Task: estimate the PBE result for the (001) face of bcc indium metal (7.4 Å thick film) (remark: doubtful: the k-mesh, or the interpolation on it, may be too coarse).
Answer: density of states within about 0.2 eV of the Fermi energy 0.350 states/eV per atom

As measured, NaTaO3 (P4/mbm) has a = 5.508, c = 3.882 Å (tetragonal perovskite, powder, sol-gel, 50 nm crystallites, X-ray diffraction). As measured, NaTaO3 (Pnma) has a density of 7.127 g/cm³ (single crystal).
Q: What does LDA give for tetragonal perovskite sodium metatantalate?
A: The cell parameter a is 5.427 angstrom, the lattice parameter c is 3.936 angstrom, the density ρ is 7.219 g/cm³, the mean nearest-neighbour distance is 2.067 angstrom and the mean interatomic distance between sodium and its 8 nearest neighbouring atoms is 2.586 angstrom.

Measurements on bulk SiO2 (P42/mnm) find an optical gap of 8.75 eV (single crystal, 290 K, optical absorption threshold).
Task: estimate the PBEsol result for the (0001) surface of α-quartz SiO2 (P3221) (10.9 Å film).
Answer: theoretical lowest direct band-gap energy E_dir 3.822 eV

Q: What does MACE-MPA-0 (machine-learned potential) give for the (110) surface of TiCo2Al2 (I4mm) (4.0 Å film)?
A: The surface energy per unit area is 1.87 J/m^2.